Simulation summary

crystal, symmetry, case, functional, remark, highest phonon wavenumber at q = 0 (without LO–TO splitting) [cm^-1], measured
antifluorite lithium sulfide, #225, at 15 GPa, PET-OMAD-S (machine-learned potential), without LO-TO splitting, 517, "Li2S (Fm-3m) at ambient pressure: highest zone-centre phonon 373 cm⁻¹ (powder, Raman spectroscopy)"
InPd, #187, on the lattice of LiPd, PBEsol, without LO-TO splitting, 318, -
CdAu3, #221, -, PET-OMAD-S (machine-learned potential), without LO-TO splitting, 146, -
alpha-titanium, #194, at 3 GPa, GFN1-xTB (tight binding), without LO-TO splitting, 312, -
Ge5Si, #119, -, PET-OMAD-S (machine-learned potential), without LO-TO splitting, 382, -
NaRhO2, R-3m, on the lattice of CuRhO2, PBE, without LO-TO splitting, 748, -
silicon carbide, #187, -0.5% biaxial strain in the (0001) plane, LDA, without LO-TO splitting, 1040, "unstrained SiC (3-layer polytype, F-43m): highest zone-centre phonon 795 cm⁻¹ (Raman)"
hexagonal diamond silicon, #194, -, PBEsol, without LO-TO splitting, 504, "highest zone-centre phonon 516 cm⁻¹ (4-layer polytype, powder, Raman at room temperature)"
α-tungsten carbide, -, +3% biaxial strain in the (0001) plane, PBEsol, without LO-TO splitting, 584, -
HgMgS2, P3m1, -, PET-MAD-S 1.6 (machine-learned potential), without LO-TO splitting, 327, -
zincblende indium arsenide, #216, -, PBEsol, without LO-TO splitting, 210, highest zone-centre phonon 214.8 cm⁻¹
zincblende boron phosphide, -, -, PBEsol, without LO-TO splitting, 810, "highest zone-centre phonon 794 cm⁻¹ (zinc blende, 300 K, Raman scattering)"
D022 TaAl3, I4/mmm, -3.6% biaxial strain in the (110) plane, EAM (force field), without LO-TO splitting, 330, -
half-Heusler LuNiSb, -, -, PBEsol, without LO-TO splitting, 196, -
antifluorite magnesium germanide, #225, -, PBE, without LO-TO splitting, 248, -
rocksalt hafnium nitride, #225, +2% biaxial strain in the (001) plane, PBEsol, without LO-TO splitting, 521, -
InB3P4, P-4m2, -, GFN1-xTB (tight binding), without LO-TO splitting, 707, -
Li3In2, R-3m, -, PBEsol, without LO-TO splitting, 361, -
TaVGe, #156, -, PBEsol, without LO-TO splitting, 298, -
AlB2-type zirconium diboride, #191, at 7.5 GPa, PET-OMAD-S (machine-learned potential), without LO-TO splitting, 775, -
Heusler ScPd2Sn, -, -, PBEsol, without LO-TO splitting, 211, -
fluorite-type AuIn2, -, +2% biaxial strain in the (111) plane, r²SCAN, without LO-TO splitting, 119, -
BaZn2Si2, #139, -, PET-OMAD-S (machine-learned potential), without LO-TO splitting, 387, -
hcp cadmium, #194, at 1 GPa, PBE+D4, without LO-TO splitting, 125, -
TaMoN2, #187, -, PBEsol, without LO-TO splitting, 588, -
rock-salt ZrC, Fm-3m, "+3% biaxial strain in the (001) plane, other dimensions held", r²SCAN, without LO-TO splitting, 406, "unstrained ZrC (Fm-3m): zone-centre TO phonon 13 THz (zone-centre optical mode, TO and LO not distinguished)"
HfNiGe, #216, -, SCAN, without LO-TO splitting, 253, -
ScAuSi, #216, -, PBEsol, without LO-TO splitting, 269, -
cesium hexachloroplumbate(IV), #225, +2.4% biaxial strain in the (001) plane, PBEsol, without LO-TO splitting, 262, -
TiCuAl2, P4/mmm, -, r²SCAN, without LO-TO splitting, 301, -
ScAu2, #139, -, LDA, without LO-TO splitting, 223, -
NbCuRhAl, #99, -, PBEsol, without LO-TO splitting, 320, -